Calculated properties

monoclinic LaCF (C2/m, no. 12)
functional: r2SCAN+rVV10
energy of formation: -2.24 eV per atom

cubic Tl2PdPtF6 (Fm-3m, no. 225)
functional: DFT-PBE
volume: 17.0 Å³ per atom

LaMoN3 (C2/c)
functional: DFT (r2SCAN)
density: 5.63 g/cm³
energy above competing phases: -10 meV/atom
cohesive energy: 5.89 eV/atom

triclinic Bi2CoO2F4 (P-1, no. 2)
functional: r2SCAN+U
volume: 13.4 Å³ per atom

tetragonal Ni2Be2Si (I4/mmm, no. 139)
functional: DFT (r2SCAN)
volume: 9.5 Å³ per atom

orthorhombic KLu3O5 (Cmcm, no. 63)
functional: DFT-PBE
density: 7.99 g/cm³
energy above competing phases: 85 meV/atom
cohesive energy: 6.31 eV/atom

rhombohedral NaYTe2 (R-3m, no. 166)
functional: DFT-PBE
density: 4.75 g/cm³
energy above competing phases: -85 meV/atom
cohesive energy: 3.87 eV/atom

orthorhombic K2NiP2 (Cmcm, no. 63)
functional: DFT-PBE
energy of formation: -0.28 eV per atom

triclinic LiPO3 (P-1, no. 2)
functional: hybrid DFT (HSE06)
net moment: 0.00 μB per atom

triclinic VWO4 (P-1, no. 2)
functional: r2SCAN+U
net moment: 0.00 μB per atom

tetragonal CuIn5Po8 (P-42m, no. 111)
functional: mBJ
theoretical excess of the least direct gap over the band gap in mBJ: 0.00 eV

KLaCo4P4 (P4/mmm)
functional: DFT (r2SCAN)
remark: the magnetic order is undecided
lead of parallel spins over the best other order: 0.0 meV per magnetic atom

rhombohedral TlLaO2 (R-3m, no. 166)
functional: hybrid DFT (HSE06)
theoretical least direct gap: 2.84 eV

tetragonal BaCrSi2O6 (P4/mmm, no. 123)
functional: r2SCAN+U
density: 3.91 g/cm³
energy above competing phases: 17 meV/atom

hexagonal TiCrGe (P-62m, no. 189)
functional: DFT (r2SCAN)
largest atomic moment: 2.46 μB
magnetisation: 0.45 T
size of the spin polarisation at Fermi level: 6 %
lead of parallel spins over the best other order: 143 meV per magnetic atom

trigonal MgBeSiC2 (P3m1, no. 156)
functional: DFT (r2SCAN)
volume: 9.5 Å³ per atom

tetragonal RbAuBr3 (I4/mmm, no. 139)
functional: hybrid DFT (HSE06)
theoretical band gap: 0.56 eV

trigonal AuCd (P31m, no. 157)
functional: DFT (r2SCAN)
density: 13.66 g/cm³
energy above competing phases: -6 meV/atom
cohesive energy: 2.46 eV/atom
states at Fermi level: 0.19 per eV per atom
lab value: density 14.02 g/cm³ (trigonal, 298 K, X-ray density, X-ray diffraction)

rhombohedral La2Fe2Co12Zn3 (R3m, no. 160)
functional: DFT (r2SCAN)
volume: 13.8 Å³ per atom

tavorite-type Fe(SO4)(OH) (C2/c, no. 15)
functional: r2SCAN+rVV10
net moment: 0.00 μB per atom

monoclinic Eu2SiO4 (P2_1/m, no. 11)
functional: r2SCAN+rVV10
largest atomic moment: 6.76 μB
magnetisation: 1.63 T
lead of parallel spins over the best other order: 4 meV per magnetic atom
lab value: Eu2SiO4 (P21/c): ordered moment 6.45 μB (for Eu, saturation magnetization per Eu ion); Eu2SiO4 (orthorhombic, Pnma): saturation moment per atom 1.71 μB (powder, 0 K)

MgSc2SiO6 (P21/c)
functional: DFT (r2SCAN)
density: 4.20 g/cm³
energy above competing phases: 89 meV/atom
cohesive energy: 6.53 eV/atom

cubic Rb2AuScCl6 (Fm-3m, no. 225)
functional: r2SCAN+rVV10
volume: 27.3 Å³ per atom

cubic Ra2BiI (Fd-3m, no. 227)
functional: r2SCAN+rVV10
density: 6.49 g/cm³
energy above competing phases: -6 meV/atom
cohesive energy: 3.31 eV/atom